Simulation summary

crystal; space group; case; experimental value; functional; remark; result
LaTa₂N₄; Cmcm, orthorhombic; -; -; r²SCAN; -; magnetic moment 0.0 μB per atom
YAlSi₂; P3̄m1, trigonal; (0001)-oriented surface; -; r²SCAN; -; surface energy 0.8 J/m²
Te20O41; P1; -; -; B3LYP; -; volume 18 Å³ per atom
ZnSnP₂; P3̄m1, trigonal; (0001)-oriented surface; -; r2SCAN+rVV10; -; work function 6.0 eV
NbPS; Immm, orthorhombic; (011)-oriented surface; -; r²SCAN; on (011), next to Nb and S; "barrier to splitting gaseous H2 in r2SCAN 0.62 eV; transition-state energy for splitting H2 in r2SCAN 0.62 eV; energy of H2's fragments side by side in r2SCAN 0.36 eV"
Pb₁₅ZnS₃₂; C2, monoclinic; (110)-oriented surface; -; r²SCAN; -; surface energy 0.3 J/m²
MgZn₂Be₃S₆; Pc, monoclinic; -; -; r²SCAN; -; magnetic moment 0.0 μB per atom
BaSrTi₂O₆; P4/mmm, tetragonal; -; -; r²SCAN; -; formation energy -3.4 eV per atom
NaAgAl₂(CO₃)₂(OH)₄; C2/m, monoclinic; -; -; QSGW; -; calculated band gap 8.0 eV
InSn₂Te₂I; Cmcm, orthorhombic; (110)-oriented surface; -; r2SCAN+rVV10; -; surface energy 0.3 J/m²
ZnIn₃P₄; P4̄3m, cubic; -; -; r2SCAN+rVV10; -; volume 24 Å³ per atom
Cs₃(H₂S)₃(SeH)₂Br; Cm, monoclinic; -; -; HSE06; -; calculated band gap 4.2 eV
BaMg2N2; P-3m1; -; -; r²SCAN; -; formation energy -0.8 eV per atom
Fe₅Si₃; Cmmm, orthorhombic; -; Fe5Si3 (P63/mcm): volume = 11.58 Å³/atom (diffraction); r²SCAN; -; volume 10 Å³ per atom
Nb₄IrB₄; Immm, orthorhombic; -; -; r²SCAN; the magnetic order is undecided; magnetic moment 0.0 μB per atom
AgAl₂O₄; P2/m, monoclinic; -; -; r²SCAN; -; magnetic moment 0.0 μB per atom
Zr₄BN₂; Cmcm, orthorhombic; -; -; r²SCAN; -; "density 6.72 g/cm³; energy above competing phases 56 meV/atom; cohesive energy 6.85 eV/atom; states at Fermi level 0.31 per eV per atom"
SrAl₂S₄; C2/c, monoclinic; -; -; HSE06; -; calculated least direct gap 4.33 eV
LiSrGaN₂; P2₁/c, monoclinic; -; -; r²SCAN; -; electronic permittivity by r2SCAN 5.60
Pd2GaSi; P21; (100) surface; -; r²SCAN; -; work function 4.5 eV
Na₂Si₄O₉; Ccc2, orthorhombic; (010)-oriented surface; -; r2SCAN+rVV10; -; "semilocal ionisation energy 5.82 eV; semilocal electron affinity 0.52 eV"
A-type Y2O3; P-3m1; -; Y2O3 (Ia-3): band gap = 5.6 eV (approximate value); r²SCAN; -; calculated least direct gap 5.17 eV
ScSiTe3; R-3; -; -; HSE06+D3; -; calculated band gap 1.1 eV
Na2GeMoO6; P-31c; -; -; r²SCAN; -; magnetic moment 0.0 μB per atom
Sc12Sb4N11; P-3m1; -; -; r²SCAN; -; "density 5.03 g/cm³; energy above competing phases 57 meV/atom; cohesive energy 5.92 eV/atom; states at Fermi level 0.14 per eV per atom"
Cs2NaYBr6; R-3m; -; -; HSE06; -; calculated band gap 5.4 eV
Sc₄B₂N₃; P3̄m1, trigonal; (101̄3)-oriented surface; -; r²SCAN; -; work function 3.0 eV
Pt₄AgAu; C2/m, monoclinic; -; -; r²SCAN; -; formation energy 0.0 eV per atom
LiAl₂AsS₂; Cmc2₁, orthorhombic; -; -; r²SCAN; -; magnetic moment 0.0 μB per atom
W₇Mn₅Zn₂Si₂₂; P4/mmm, tetragonal; -; -; r²SCAN; -; magnetic moment 0.0 μB per atom
V₇Ru₈Ga₇; Cmmm, orthorhombic; -; -; LDA; -; magnetic moment 0.0 μB per atom
Pt2NiAl; I4/mmm; -; -; r²SCAN; -; formation energy -0.7 eV per atom